First-principles data

compound	symmetry	case	theory	remark	result	lab value
cubic elemental barium (Ba)	Fm-3m	(111) surface plane, thickness t = 7.1 Å	r2SCAN meta-GGA	-	work function Φ 2.27 eV	Ba (Im-3m): work function 2.48 eV (polycrystal, photoelectric)
β-elemental tin	-	(110) surface plane, thickness t = 12.4 Å	DFT-LDA	-	work function Φ 4.68 eV	Sn (I41/amd): work function 4.5 eV
α-quartz germanium oxide	P3_121	(0001) surface plane, thickness t = 9.5 Å	r²SCAN+SOC	doubtful: it includes the strain energy of another functional's geometry	surface energy per unit area 0.80 J/m2	-
beta-trisilicon tetranitride	P6_3/m	(0001) surface plane, thickness t = 5.9 Å	HSEsol	-	calculated E_gap 3.54 eV	bulk Si3N4 (amorphous): band gap 5.0 eV (298 K)
cubic Ge5C3	P-43m	-	DFT (PBE)	-	Hill-averaged shear modulus G_H 93.13 GPa; E_VRH 223.6 GPa; elastic stiffness coefficient c11 218.8 GPa; elastic stiffness coefficient c12 77.02 GPa; elastic stiffness coefficient c44 111.8 GPa; highest Gamma-point phonon wavenumber of the calculated cell 592.8 cm-1	-
4H-Ge	P63/mmc	(0001) surface, 6.7 Å film, hydrogen-capped	DFT (PBE)	-	surface formation energy with respect to the bulk and H2 molecules 0.247 J/m2	-
theta-aluminium oxide	-	-	DFT (PBE)	doubtful: it includes the strain energy of another functional's geometry	enthalpy of formation -3.01 eV atom⁻¹	Al2O3 (α, R-3c): formation enthalpy -1675.7 kJ/mol
stannic selenide (SnSe2)	-	2D sheet	DFT-LDA	-	ionisation energy 6.21 eV	-
Ta3Se4	C2/m	-	DFT (PBE)	-	V/N 19.9 A^3/atom	-
monoclinic W2MoSi4Ge2	C2	(001) surface plane, thickness t = 13.4 Å	DFT (PBE)	-	surface energy per unit area 1.47 J/m2	-
monoclinic La2SO6	C2/c	(001) surface plane, thickness t = 12.1 Å	DFT-LDA	-	ionisation energy 5.14 eV	-
monoclinic Zn9Te8Cl	Cm	middle dopant–dopant configuration	DFT (PBE)	doubtful: it includes the strain energy of another functional's geometry	pairwise interaction energy ΔE_int (positive = repulsive) 0.260 eV	-
layered lithium cobaltate	-	(11-20) surface plane, thickness t = 5.7 Å	CHGNet 0.3.0 (machine-learned potential)	-	surface energy per unit area 0.79 J/m2	-
hcp cobalt metal	P6_3/mmc	(10-10) surface plane, thickness t = 12.8 Å	RPBE	-	calculated E_gap 0.00 eV	bulk Co (P63/mmc): band gap 0 eV (a metal, no gap)
rhombohedral Pt-Ni-Al compound Pt3NiAl4	R3	Li at the Ni position (LiNi), 1-in-4 replacement	MACE-MPA-0 (machine-learned potential)	-	ΔE_sub 0.38 eV	-
tetragonal LaBiO2I2	P4mm	2D sheet, 1 layer thick	PBE+D3(BJ)	doubtful	ionisation energy 6.39 eV	-
Ge7SnSi2	Imm2	-	PW91	doubtful: it includes the strain energy of another functional's geometry	alloy formation enthalpy from the Cm parent compounds Ge7Si3 and Ge7Sn3 21.97 meV/atom	-
tetragonal Bi2Pd	-	-	PET-OMat-S (machine-learned potential)	-	V/N 25.7 A^3/atom	volume 24.46 Å³/atom (diffraction)
face-centered cubic iridium	-	(001) surface plane, thickness t = 15.3 Å	r2SCAN meta-GGA	-	density of states within about 0.2 eV of the Fermi energy 1.007 states/eV per atom	-
CaAl2PbSi	P3m1	(11-20) surface, 4.3 Å film	DFT-LDA	doubtful: it includes the strain energy of another functional's geometry	surface energy per unit area 0.76 J/m2	-
monoclinic PbMnCl2I2	P2/m	2D sheet, 1 layer thick	PBE+D3(BJ)	-	maximum site-projected spin moment 4.433 μB	-
tetragonal AGS	-	(110) surface plane, thickness t = 6.0 Å	DFT (PBEsol)	-	calculated E_gap 1.82 eV	bulk AgGaS2 (chalcopyrite, I-42d): band gap 2.73 eV (300 K)
zinc-blende GaP	F-43m	Si substituting for Ga, 1 in 16	DFT (PBE)	-	calculated maximum gap around the Fermi energy 1.442 eV; calculated ε(lowest unoccupied) − ε(highest occupied) 0.000 eV	undoped GaP (zincblende, F-43m): band gap 2.25 eV (300 K)
cubic Co-Ti compound CoTi	Pm-3m	-	RPBE	doubtful	spin polarization near E_F 31.82 %; maximum site-projected spin moment 0.819 μB	-
sphalerite zinc telluride	-	As at the Te position (AsTe), x_As = 12.5%	DFT (PBE)	-	length of lattice vector a 6.096 angstrom; mean dopant–neighbour distance over the 4 closest atoms 2.447 angstrom; per-atom volume change ΔV/V_0 -3.241 %	-
monoclinic scandium orthotantalate (ScTaO4)	C2/c	Zr at the Sc position (ZrSc), 1-in-4 replacement	SevenNet-l3i5 (machine-learned potential)	-	ΔE_sub 1.01 eV	-
L12 TaCo3	Pm-3m	(111) surface, 4.1 Å film	DFT-LDA	doubtful: it includes the strain energy of another functional's geometry	surface energy per unit area 3.11 J/m2	-
tetragonal Ba3In2O5F2	I4/mmm	Pb at the In position (PbIn), 1-in-4 replacement	B3LYP	-	calculated maximum gap around the Fermi energy 0.458 eV; calculated ε(lowest unoccupied) − ε(highest occupied) 0.000 eV	-
rock-salt zirconium(III) nitride	Fm-3m	-	WC	-	density of states within about 0.2 eV of the Fermi energy 0.325 states/eV per atom; mean Fermi speed 10.39 10⁵ m/s	-
monoclinic hafnium zirconium sulfide HfZrS4	C2/m	-	PBE+D3(BJ)	-	length of lattice vector a 13.06 angstrom; unit-cell edge length b 3.619 angstrom; unit-cell parameter c 6.266 angstrom; volumetric mass density 5.086 g cm⁻³; average nearest-neighbor distance ⟨d_NN⟩ 2.543 angstrom; conventional unit-cell parameter β 118.7 degrees	-
CrAl3O6	R3	neutral Al vacancy (site 3 of 3), 40-atom cell, from the pure elements	r2SCAN meta-GGA	doubtful: it includes the strain energy of another functional's geometry	E_f 9.61 eV	-
CuPt-ordered InGaSb2	R3m	-	PBE+D4	-	calculated E_gap 0.00 eV	Ga0.5In0.5Sb (alloy, F-43m): band gap 0.43 eV